Simulation summary

Within WC, MgCaO₂ [R3̄m, no. 166] is found to have a volume of 11.6 Å³/atom.

Within r²SCAN, AgIn [P3m1, no. 156] is found to have a lattice constant a of 3.220 Å, a lattice constant c of 18.67 Å, a density of 8.825 g/cm³, a mean distance to the nearest neighbour of 2.936 Å, a shortest distance from In to its first shell of neighbours of 2.955 Å and a longest distance from In to its first shell of neighbours of 3.238 Å.

ordered In₀.₅Ga₀.₅N [P3m1, no. 156] was studied in PBEsol, where its lattice constant a equals 3.354 Å, its lattice constant c equals 5.501 Å, its density equals 6.587 g/cm³, its mean distance to the nearest neighbour equals 1.993 Å, its shortest distance from N to its first shell of neighbours equals 1.923 Å and its longest distance from N to its first shell of neighbours equals 2.171 Å.

Within PBE, Si₃Al [I4/mmm, no. 139] (at 8 GPa) is found to have a lattice constant a of 3.822 Å, a lattice constant c of 7.539 Å, a density of 3.354 g/cm³, a mean distance to the nearest neighbour of 2.684 Å and a mean distance from the Si site to its 12 nearest neighbours of 2.690 Å.

TaB₂ [P6/mmm, no. 191] (fixed VB₂ cell) was studied in optB88-vdW, where its lowest optical phonon at the zone centre (negative if imaginary) equals 516.5 cm⁻¹.

ordered Si₀.₅Ge₀.₅ [P6̄m2, no. 187] (-1% isotropic strain within the (101̄0) plane) was studied in GFN1-xTB (tight binding), where its lowest optical phonon at the zone centre (negative if imaginary) equals 59.63 cm⁻¹.

Ba₂SnTiO₆ [Pmm2, no. 25] was studied in PBE, where its volume equals 13.9 Å³/atom.

HfZrWN₃ [P3m1, no. 156] was studied in SevenNet-l3i5 (machine-learned potential), where its bulk modulus equals 301 GPa.

RbLi4La [P6/mmm] (-3% uniaxial strain along [0001]) was studied in MACE-MPA-0 (machine-learned potential), where its lowest optical phonon at the zone centre (negative if imaginary) equals 26.79 cm⁻¹.

Zn₄WO₇ [F4̄3m, no. 216] was studied in PBEsol, where its mean electron effective mass equals 1.11 m_e.

When Ge0.25Si0.75 (diamond-type random alloy, Fd-3m) is measured, the highest zone-centre phonon is 502 cm⁻¹ (film, 300 K, Raman scattering). Within PBE, ordered Ge₀.₂₅Si₀.₇₅ [R3m, no. 160] (+2% equibiaxial strain in (0001), other strain components zero) (remark: without LO-TO splitting) is found to have a highest zone-center phonon frequency of 461 cm-1.

Within r²SCAN, AlGaB2N4 [Amm2] (+1% uniaxial strain along [001]) is found to have a mean electron effective mass of 0.47 m_e.